TlGaTe2 in I4/mcm by PET-OMat-S (machine-learned potential) => average volume per atom 32.5 A^3/atom; vs experimental value: volume = 30.48 Å³/atom (diffraction)
Na4Mg2Se3S in Fmm2 by PBEsol+D3(BJ) => average volume per atom 25.8 A^3/atom
ordered Ga₀.₈Al₀.₂Sb in R3m by PET-OMat-S+D3(BJ) (machine-learned potential) => average volume per atom 28.9 A^3/atom
PdMnTe₂ in P3̄m1 by CHGNet 0.3.0 (machine-learned potential) => average volume per atom 22.4 A^3/atom
indium(II) telluride in P6̄m2 by PBE+D3(BJ) => average volume per atom 35.2 A^3/atom; vs experimental value: InTe (Fm-3m): volume = 29.22 Å³/atom (diffraction)
Cd₂ZnMg₃Te₆ in P31m by r²SCAN => average volume per atom 33.4 A^3/atom
Ti2IrNiSi2 in Pmn21 by MACE-MPA-0 (machine-learned potential) => average volume per atom 14.1 A^3/atom
ordered Mg₀.₅Hg₀.₅O in P3m1 by GGA-PBEsol => average volume per atom 14.4 A^3/atom